Calculated properties

When Mo3Ir in Pm-3n (-1% uniaxial strain along [111]) is calculated with PET-OMat-S (machine-learned potential), the lowest optical phonon at the zone centre (negative if imaginary) is 93.39 cm⁻¹.
When Zn7MgS6O2 in P3m1 is calculated with r2SCAN+D4, the hole mass (harmonic mean over directions) is 0.528 m_e.
We ran DFT-PBEsol on AlCuMo2 in I4/mmm and found that its density of states within about 0.2 eV of the Fermi level is 0.544 states/eV per atom, its mean Fermi velocity is 5.274 10⁵ m/s, its Drude plasma energy (mean over directions) is 5.944 eV, its Drude plasma energy (in the basal plane) is 6.583 eV, its Drude plasma energy (along c) is 4.396 eV and its resistivity times mean free path, ρλ (mean over directions) is 8.708 10⁻¹⁶ Ω m².
We ran DFT-PBEsol on PtRhRu2 in P2/m and found that its mean Fermi velocity is 4.540 10⁵ m/s, its shear modulus (Hill average) is 185.5 GPa, its Young's modulus (Hill average) is 466.5 GPa, its Drude plasma energy (mean over directions) is 8.339 eV, its resistivity times mean free path, ρλ (mean over directions) is 4.117 10⁻¹⁶ Ω m² and its Poisson's ratio (Hill average) is 0.257.
We ran WC on CdZnZrY in I4/mmm and found that its density of states within about 0.2 eV of the Fermi level is 0.961 states/eV per atom.
We ran DFT (LDA) on Pb5SSeTe3 in R3m and found that its lowest optical phonon at the zone centre (negative if imaginary) is 22.07 cm⁻¹.
We ran DFT-HSE06 on TiGe in Immm and found that its calculated band gap is 0.00 eV.
We ran DFT-r2SCAN on Ni2CuGa in P4/mmm (+2.25% shear strain between [110] and [001]) and found that its lowest optical phonon at the zone centre (negative if imaginary) is 158.9 cm⁻¹.
When MgGeN2O8 in C2/m is calculated with DFT-HSE06, the calculated band gap is 3.89 eV.
When ScBi3S3Te3 in Pm is calculated with MS-B86bl, the hole mass (harmonic mean over directions) is 0.277 m_e.
We ran PET-OMat-S (machine-learned potential) on L10 PtV (uniaxial strain ∥ [001]: +2%) (remark: without LO-TO splitting) and found that its top optical phonon is 210 cm-1.
We ran DFT (LDA) on InZnTi4N2 in P-6m2 and found that its density of states within about 0.2 eV of the Fermi level is 0.457 states/eV per atom.
When 4H-Ge in P6_3/mmc (uniaxial strain ∥ [11-20]: -0.8%) is calculated with DFT-HSE06, the calculated band gap is 0.56 eV.
When NaCdAs in F-43m is calculated with DFT (LDA), the energy of formation is -0.34 eV/atom.
When Pb3SnTe4 in Pm-3m is calculated with DFT-HSE06, the volume is 34.0 Å³/atom.
When Ta2SiP3 in P-4m2 is calculated with DFT-PBEsol, the volume is 14.7 Å³/atom.
We ran RPA@r2SCAN on As5P3 in P3m1 and found that its energy of formation is 0.05 eV/atom.
When PdKCsSi2 in P-6m2 is calculated with rev-vdW-DF2, the energy of formation is 0.05 eV/atom.
We ran DFT-PBEsol on Sn4Ni3 in C2/m (+3.6% [010]/[100] shear strain) and found that its lowest optical phonon at the zone centre (negative if imaginary) is 95.73 cm⁻¹.
We ran r2SCAN+D3(BJ) on Au4H4SeS3 in Cm and found that its lattice constant a is 11.91 Å, its lattice constant b is 7.031 Å, its lattice constant c is 6.206 Å, its density is 7.207 g/cm³, its mean distance to the nearest neighbour is 1.695 Å and its β of the conventional cell is 120.9 °.
When Al2ZnSe4 in I-42m (ε_biax = +2% in the (110) plane) is calculated with HISS, the calculated band gap is 3.30 eV. In the lab, Al2ZnSe4 (I-4) shows a band gap of 3.52 eV (at 13 K, by optical spectroscopy, on a single crystal).
We ran DFT-HSE06 on Sn2Mg in R32 and found that its calculated band gap is 0.00 eV.
We ran DFT-PBEsol on Na4SeS in P4/mmm (1 + 1 superlattice) and found that its energy of formation is -1.05 eV/atom.
When FeCd2Ag in P4/mmm (+3% biaxial strain in the (001) plane) is calculated with PBEsol+DMFT, the largest lasting moment of a d shell in the paramagnet is 2.262 μB and the largest instantaneous moment of a d shell is 2.503 μB.
When Ca2PSb2 in Immm is calculated with MACE-MPA-0 (machine-learned potential), the lowest optical phonon at the zone centre (negative if imaginary) is 71.37 cm⁻¹.
We ran MS2 on ZnBeS2 in R3m (ε_biax = +1.6% in the (0001) plane) and found that its energy relative to the unstrained cell is 4.307 meV/atom and its mean in-plane stress, positive in tension is 2.837 GPa.
We ran DFT (LDA) on LaGe2NbO8 in I-4m2 and found that its volume is 12.6 Å³/atom.
When delafossite CoPdO2 in R-3m is calculated with DFT-PBEsol (remark: without LO-TO splitting), the top optical phonon is 691 cm-1. When it is measured, the highest zone-centre phonon is 730 cm⁻¹ (delafossite, single crystal).
When ZnCd2CaTe4 in R3m is calculated with PBE0, the calculated band gap is 2.44 eV.
We ran vdW-DF3-opt2 on V3Se2 in I4/mmm (in the V3Te2 lattice) and found that its density of states within about 0.2 eV of the Fermi level is 0.827 states/eV per atom.
When Mn2RuAl3 in P4/mmm is calculated with PBEsol+DMFT, the largest lasting moment of a d shell in the paramagnet is 2.254 μB and the largest instantaneous moment of a d shell is 2.745 μB.
We ran DFT-HSE06 on CrLi8 in I4/mmm and found that its volume is 19.6 Å³/atom.